Calculated properties

Crystal	Space group	Method	Result	lab value
wurtzite indium arsenide	#186	PET-OMat-S (machine-learned potential)	shear modulus (VRH average) 24.87 GPa; VRH Young's modulus 63.55 GPa; E − E_ZB 3.64 meV per atom; polycrystalline Poisson's ratio ν (Hill average) 0.277; empirical-model Hv 3.756 GPa; longitudinal sound speed in the polycrystalline material 3.902 km s⁻¹	InAs (F-43m): shear modulus 28 GPa, Young's modulus 74 GPa, Poisson's ratio 0.282 (isotropic average of measured elastic constants), Knoop hardness 330 kgf/mm² (298 K), longitudinal speed of sound 4.2 km/s
PtMnAs	#131	MACE-MPA-0 (machine-learned potential)	shear modulus (VRH average) 24.93 GPa; VRH Young's modulus 70.03 GPa; elastic stiffness coefficient c11 162.5 GPa; elastic stiffness coefficient c12 88.38 GPa; elastic stiffness coefficient c13 103.9 GPa; elastic stiffness coefficient c33 189.6 GPa	-
Al5CuNi	#8	SevenNet-l3i5 (machine-learned potential)	shear modulus (VRH average) 35.19 GPa; VRH Young's modulus 94.83 GPa; polycrystalline Poisson's ratio ν (Hill average) 0.347; longitudinal sound speed in the polycrystalline material 5.981 km s⁻¹; isotropic aggregate V_S 2.892 km s⁻¹; Debye temperature derived from elastic moduli 396.9 K	-
AlY3O6	#146	MACE-MPA-0 (machine-learned potential)	shear modulus (VRH average) 68.28 GPa; VRH Young's modulus 177.9 GPa; elastic stiffness coefficient c11 277.1 GPa; elastic stiffness coefficient c12 136.6 GPa; elastic stiffness coefficient c13 92.47 GPa; elastic stiffness coefficient c33 194.5 GPa	-